DFT results

According to N12, LaPt4Zn [#216] has an E_form of -0.75 eV/atom.
According to SevenNet-0 (machine-learned potential), HfNb3Ga2N2 [#156] has an E_form of -0.85 eV/atom.
According to r²SCAN, BaZnAl3 [#107] has an E_form of -0.29 eV/atom.
At the PBEsol level, CSi11 [#156] shows an E_form of 0.17 eV/atom.
According to LDA, Be4Se3O [#215] has an E_form of -1.14 eV/atom.
At the r2SCAN-L level, SrZnSn [#194] (remark: doubtful: it includes the strain energy of another functional's geometry) shows an E_form of -0.59 eV/atom.
According to r²SCAN, Sc3FeO [#221] has an E_form of -1.27 eV/atom.
According to vdW-DF-cx, Ir3Ga [#123] has an E_form of -0.11 eV/atom.
According to SOGGA, KAg2 [#74] has an E_form of 0.22 eV/atom.
At the SCAN+rVV10 level, Be2Si2Bi3Sb [#5] shows an E_form of 0.27 eV/atom.
At the r2SCAN+D4 level, Li2Al2SeS3 [#5] (remark: doubtful: it includes the strain energy of another functional's geometry) shows an E_form of -1.46 eV/atom.
At the N12 level, InGaAlN3 [#156] shows an E_form of -0.40 eV/atom.
According to MS2, TiNbSiC [#187] has an E_form of -0.68 eV/atom.
According to RPA@r2SCAN, NbZrCN [#160] has an E_form of -1.19 eV/atom.
According to HSE06+D3(BJ), Sn3SiS4Te4 [P1] has an E_form of -0.32 eV/atom.
At the PBEsol level, Pt7Mg [Fm-3m] shows an E_form of -0.33 eV/atom. Experiment gives it a formation enthalpy of -0.2736 eV/atom (powder, 298 K, solution calorimetry in liquid tin).
According to SCAN+rVV10, Ca2Pd3Ge [#166] has an E_form of -0.87 eV/atom.
At the LDA level, CdSnS2 [#166] (remark: doubtful: it includes the strain energy of another functional's geometry) shows an E_form of -0.55 eV/atom.
According to PET-OMAD-S (machine-learned potential), ScHfSnN [#164] has an E_form of -1.32 eV/atom.
At the r2SCAN+SOC level, TiZn5 [#65] shows an E_form of -0.14 eV/atom.
At the PET-OMAD-S (machine-learned potential) level, K2MgCdAs2 [#115] shows an E_form of -0.56 eV/atom.
According to HSE06, La3YSe6 [#156] has an E_form of -2.15 eV/atom.
At the LDA level, Mg2HfZrCu4 [#123] shows an E_form of -0.17 eV/atom.
At the PET-OMat-S (machine-learned potential) level, NaAg2BiBr3Cl3 [#1] shows an E_form of -0.99 eV/atom.
At the AM05 level, Ti3Sb [Pm-3n] shows an E_form of -0.45 eV/atom.
At the optB86b-vdW level, YAlHfN2 [C2/m] (remark: doubtful: it includes the strain energy of another functional's geometry) shows an E_form of -1.39 eV/atom.
According to r²SCAN, Lu6SeS12 [#148] has an E_form of -1.71 eV/atom.
At the PBEsol level, Ag2Bi2O2SSe [#99] (remark: doubtful: it includes the strain energy of another functional's geometry) shows an E_form of -0.66 eV/atom.
According to SevenNet-l3i5 (machine-learned potential), Mg3HgTe4 [#6] has an E_form of -0.69 eV/atom.
According to r²SCAN, Tl2Sn2S3 [#12] has an E_form of -0.47 eV/atom.
According to r2SCAN+SOC, TaMoIr2 [#65] (remark: doubtful: it includes the strain energy of another functional's geometry) has an E_form of -0.48 eV/atom.
According to HSE06, In2Ga2AsBi3 [#25] has an E_form of -0.09 eV/atom.